DFT results

monoclinic barium cerium niobate (space group C2/m, #12) / r²SCAN / mass density 6.29 g/cc / decomposition energy ΔE_d (compound minus competing phases) -29 meV per atom / crystal binding energy relative to isolated atoms 6.46 eV atom⁻¹ / N(E_F) 0.34 per eV per atom
monoclinic NaMnFeF7 (space group Cc, #9) / r2SCAN+U / enthalpy of formation -2.77 eV atom⁻¹
trigonal NiPd2F6 (space group P312, #149) / r2SCAN+U / enthalpy of formation -1.69 eV atom⁻¹
NiAs2O6 (space group P-31m) / PBE / largest atomic magnetic moment 1.60 μ_B / magnetisation μ_0M 0.00 T / lowest energy among non-FM spin configurations, referenced to FM -20 meV per magnetic atom; vs lab value: ordered moment = 2.11 μB (for Ni, neutron powder diffraction)
monoclinic P8Cl (space group C2/m, #12) / r2SCAN+rVV10 / K_0 30 GPa
Fe2Ni2ZnB4 (space group Immm) / r²SCAN / lowest energy among non-FM spin configurations, referenced to FM 7 meV per magnetic atom
KZnSb5O12 (space group C2/m) / r²SCAN / enthalpy of formation -1.52 eV atom⁻¹
monoclinic GePN3 (space group P21, #4) / r²SCAN / enthalpy of formation -0.28 eV atom⁻¹